First-principles data

With PBEsol, we obtain for CsSnI₂Br perovskite (space group P4/mmm, #123) a bulk modulus of 19 GPa.
With r2SCAN, we obtain for BaVMnP₂ (space group I4̄m2, #119) (remark: doubtful: the cells may be in different spin or electronic states, so their differences needn't come from the stated change) an elastic constant C13 of 40.48 GPa, an elastic constant C33 of 105.2 GPa, an elastic constant C44 of 33.18 GPa, a largest spin moment on one atom of 3.297 μB and an orbital moment of the most magnetic element of 0.021 μB.
With r²SCAN+rVV10, we obtain for Sr2TaNbN2O4 (space group P4cc) a calculated band gap of 1.8 eV.
Calculations on V4Co4Zn3Cu (space group I4mm) with r2SCAN yield an energy of formation of -0.1 eV/atom.
In the lab, unstrained TaC (Fm-3m) shows a volume of 11.04 Å³/atom (diffraction). Calculations on B1 TaC (-1.6% (001) biaxial strain) with MACE-MPA-0 (machine-learned potential) yield a volume of 11 Å³/atom.
With HSE06, we obtain for Ca₄La₄Sb₃As (space group Amm2, #38) (remark: doubtful: it includes the strain energy of another functional's geometry) an energy of formation of -1.0 eV/atom.
Calculations on Ti₆In₂O (space group Fm3̄m, #225) with PBEsol yield a bulk modulus of 139 GPa.
Calculations on cooperite (PtS) (-0.75% (001) biaxial strain) with LDA yield a hole mass (harmonic mean over directions) of 0.295 m_e, an energy relative to the unstrained cell of 1.026 meV/atom and a mean in-plane stress, positive in tension of -1.227 GPa.
With PET-OMat-S (machine-learned potential), we obtain for CuFe4AlTe8 (space group P-42m) (remark: not the ground state) a lowest optical phonon at the zone centre (negative if imaginary) of 30.83 cm⁻¹.
Calculations on Al₃GaO₄ (space group C2, #5) (-1% (001) biaxial strain) with PBEsol yield a hole mass (harmonic mean over directions) of 1.028 m_e, a median energy of the optical transitions of 6.543 eV, an energy relative to the unstrained cell of 2.693 meV/atom and a mean in-plane stress, positive in tension of -3.103 GPa.
Calculations on NaLi₂CrO₄ (space group I4̄2m, #121) (at 7.5 gigapascals) with PBEsol yield a density of states within about 0.2 eV of the Fermi level of 0.486 states/eV per atom, a spin polarisation near the Fermi level of 100 % and a largest spin moment on one atom of 0.904 μB.
Calculations on Li₃Y₃Pd₂PtSi₃ (space group Imm2, #44) with r2SCAN yield an energy of formation of -0.8 eV/atom.
Experimentally, MgSe (phase not stated) has a density of 4.21 g/cm³. With HSE06+D3, we obtain for MgSe (space group R-3m) a lattice constant a of 4.308 Å, a lattice constant c of 21.50 Å, a density of 2.977 g/cm³ and a mean distance to the nearest neighbour of 2.544 Å.
Calculations on RhAg₃Cu₄ (space group I4/mmm, #139) with PBEsol (remark: without LO-TO splitting) yield a top optical phonon of 229 cm-1.
Calculations on Cd₂InSbO₆ (space group R3, #146) (+2.25% [0001] uniaxial strain) with PBEsol yield a mean electron mass of 0.15 m_e.
With PBEsol, we obtain for Co₂Cu₃In₅ (space group P3m1, #156) a volume of 17 Å³/atom.
With HSE06, we obtain for NbMo₃Se₂Te₆ (space group P3m1, #156) a density of states within about 0.4 eV of the Fermi level of 0.229 states/eV per atom.
Calculations on Sc₉Al₃N₂ (space group P3̄m1, #164) (at 16 gigapascals) with PBEsol yield a volume of 16 Å³/atom.
Calculations on ZrCuF₆ (space group Fm3̄m, #225) (fixed ZrAuF₆ cell) with PBEsol yield a net moment of 0.1 μB/atom.
Calculations on Al₈P₂As₄BiSb (space group I4̄2m, #121) with GFN1-xTB (tight binding) yield a volume of 24 Å³/atom.
With r²SCAN+rVV10, we obtain for Sn₃Pb₃Se₂Te₄ (space group Cm, #8) (remark: doubtful) a mean electron mass of 0.13 m_e.
With HSE06, we obtain for K4Cu2AsSb (space group Amm2) (-2% uniaxial strain along [100]) a calculated band gap of 1.8 eV.
Calculations on MgFePdPt (space group Pmma, #51) (Pmma configuration, 75% heteroatomic pairs) with r2SCAN yield an energy of formation of -0.5 eV/atom.
With evGW@r²SCAN, we obtain for In₅AlGa₂PAs₇ (space group Pm, #6) (biaxially strained by -4.5% in the (100) plane, cell otherwise fixed) a calculated band gap of 1.2 eV.